Simulation summary

Q: What does PBEsol give for Al7As4Sb3 (R3m)?
A: The calculated electronic band gap is 0.49 eV.
Experiment gives Al7As4Sb3 (alloy, F-43m) a band gap of 1.64 eV (film, photocurrent spectrum).

Q: What does HSE06 give for AuSr2Sb (Amm2) (remark: doubtful: the gap is so narrow that the bands may be crossed or inverted)?
A: The calculated electronic band gap is 0.14 eV.

Q: What does HISS give for Al4AsSe3 (I4/mmm)?
A: The calculated electronic band gap is 0.00 eV.

Q: What does PBE0 give for MgAu2F8 (C2/m)?
A: The calculated electronic band gap is 4.43 eV.

Task: estimate the HSE06 result for GaMoSb (I4mm).
Answer: calculated electronic band gap 0.00 eV

Task: estimate the HISS result for RbYIn2Br6 (R3).
Answer: calculated electronic band gap 3.99 eV

Q: What does evGW0@PBEsol give for Mg2HgBeTe4 (R3m)?
A: The calculated electronic band gap is 1.72 eV.

Q: What does SCAN+rVV10 give for ZnK2RbCsAs2 (R3m)?
A: The calculated electronic band gap is 0.84 eV.

Q: What does HSE06 give for Cu2As (Immm)?
A: The calculated electronic band gap is 0.00 eV.

Task: estimate the HSE06 result for CuRu5 (P-62m).
Answer: calculated electronic band gap 0.00 eV

Task: estimate the PBE0-1/3 result for SO3 (P21/c) (+3% biaxial strain in the (010) plane).
Answer: calculated electronic band gap 9.26 eV

Task: estimate the HSEsol result for Ga2InP3 (I-4m2) (+3% biaxial strain in the (001) plane, other dimensions held).
Answer: calculated electronic band gap 1.53 eV

Q: What does HSE06 give for Al3GaBP5 (R3m) (-2% biaxial strain in the (0001) plane)?
A: The calculated electronic band gap is 1.62 eV.

Task: estimate the HISS result for Ir7Fe (Fm-3m) (at 10 GPa) (remark: not the ground state).
Answer: calculated electronic band gap 0.00 eV

Q: What does MS0 give for Ga2CuPd4Y (P4/mmm)?
A: The calculated electronic band gap is 0.00 eV.

Task: estimate the PBEsol+DMFT result for L12 TiAl3 (Pm-3m).
Answer: calculated electronic band gap 0.00 eV
When TiAl3 (phase not stated) is measured, the band gap is 0 eV (metallic, no gap).

Task: estimate the mBJ result for PtCa2Se (R-3m).
Answer: calculated electronic band gap 1.40 eV

Q: What does AM05 give for Lu2MgO4 (Fd-3m)?
A: The calculated electronic band gap is 3.56 eV.

Task: estimate the mBEEF result for RbK2Br3 (P-3m1) (on the lattice of RbK2I3).
Answer: calculated electronic band gap 4.58 eV

Q: What does M08-SO give for TiSi3C4 (P-4m2)?
A: The calculated electronic band gap is 4.39 eV.

Q: What does HSE06 give for Sr4Sb2O (I4mm)?
A: The calculated electronic band gap is 1.53 eV.

Q: What does PBEsol give for C15 Cr2Nb (Fd-3m) (+1.6% uniaxial strain along [001], other dimensions held)?
A: The calculated electronic band gap is 0.00 eV.

Task: estimate the MS2 result for BiAuCa2 (Fm-3m).
Answer: calculated electronic band gap 0.00 eV

Task: estimate the M06-SX result for Pb2Zn2STe3 (Pm).
Answer: calculated electronic band gap 1.16 eV

Task: estimate the evGW0@r2SCAN result for Ga3InP3As (R3m) (on the lattice of InGa3P3Sb).
Answer: calculated electronic band gap 0.92 eV

Q: What does PBEsol give for Ag2MgGeO4 (I-4)?
A: The calculated electronic band gap is 0.18 eV.

Task: estimate the r2SCAN result for GaInPoSe2 (Cc).
Answer: calculated electronic band gap 1.57 eV

Q: What does HSE06 give for SnGaSbTe4 (R3m)?
A: The calculated electronic band gap is 0.00 eV.

Task: estimate the r2SCAN0 result for CsGeSbCl6 (P312) (on the lattice of CsGeSbBr6).
Answer: calculated electronic band gap 4.51 eV

Q: What does rVV10+SOC give for TiTe2 (P63mc)?
A: The calculated electronic band gap is 0.00 eV.
Experiment gives TiTe2 (P-3m1) a band gap of 0 eV (metallic, no gap).

Task: estimate the HSE06 result for SrMgZnN2 (I4mm).
Answer: calculated electronic band gap 0.87 eV

Q: What does HSE06 give for NbSnBa2O6 (Fm-3m)?
A: The calculated electronic band gap is 0.00 eV.